When WMgSr2O6 (space group #12) is calculated with DFT-HSE06, the calculated band gap is 4.48 eV. As measured, WMgSr2O6 (I4/m) has an optical gap of 3.6 eV (at room temperature, from the onset of optical absorption).

We ran DFT-r2SCAN on the Co4Mg9Y11(110) surface (space group #65) and found that its surface energy per unit area is 1.01 J/m^2.

We ran DFT-HSE06 on W7Ba8N24S (space group #1) and found that its calculated band-gap energy (incl. SOC) is 2.15 eV, its ρ is 6.85 g/cm3 and its decomposition energy (negative if stable) is 175 meV per atom.

We ran DFT-r2SCAN on the Pt5Ni4(110) surface (space group #139) and found that its surface energy per unit area is 2.07 J/m^2.

We ran DFT-r2SCAN on HfMg4N4 (space group #63) and found that its K0 is 133 GPa.

When In2TaTi3C2 (space group #156) is calculated with r2SCAN+rVV10, the shear modulus is 112 GPa and the Young's modulus E is 271 GPa.

We ran DFT-r2SCAN on the Zr6CO2(11-21) surface (space group #162) and found that its surface energy per unit area is 1.66 J/m^2.

We ran DFT-r2SCAN on BaSe2S (space group #4) and found that its average volume per atom is 27.5 Å³/atom.

When the Bi2Tl3Cs(201) surface (space group #12) is calculated with DFT-r2SCAN (remark: on (201), next to Bi, Cs and Tl), the H2 dissociation barrier starting from the gas-phase molecule at the r2SCAN level is 1.165 eV, the r2SCAN dissociative adsorption energy of H2 (adjacent fragments) is 0.97 eV and the transition-state energy ETS for dissociative adsorption of H2 (r²SCAN) is 1.16 eV.

When the (10-1) surface of Ga7AlSe20 (space group Cm) is calculated with r2SCAN+rVV10, the surface energy per unit area is 0.15 J/m^2.

When MgCu7P8N16 (space group #82) (NM calculation) is calculated with B3LYP, the average volume per atom is 10.0 Å³/atom.

We ran r2SCAN+U on CuGd3O6 (space group #2) and found that its calculated smallest direct band-gap energy Eg,dir is 1.26 eV.

When trigonal Te (space group P3121) is calculated with the study of doping limits (r2SCAN+rVV10, against HSE06's band edges), the n-type doping limit below the CBM is -0.128 eV and the Fermi-level limit for hole doping, measured upward from the top of the valence band is -0.62 eV.

We ran DFT-HSE06 on FeSi4P4 (space group #1) and found that its calculated band gap is 1.85 eV. Experimentally, it has a band gap of 1.18 eV (powder, diffuse reflectance).

When V4C3 (space group Cmmm) is calculated with DFT-r2SCAN, the average volume per atom is 9.9 Å³/atom.

We ran r2SCAN+rVV10 on Tl2Ag2TiS4 (space group I-42m) and found that its ρ is 5.20 g/cm3, its decomposition energy (negative if stable) is 61 meV per atom and its cohesive energy is 3.80 eV atom⁻¹.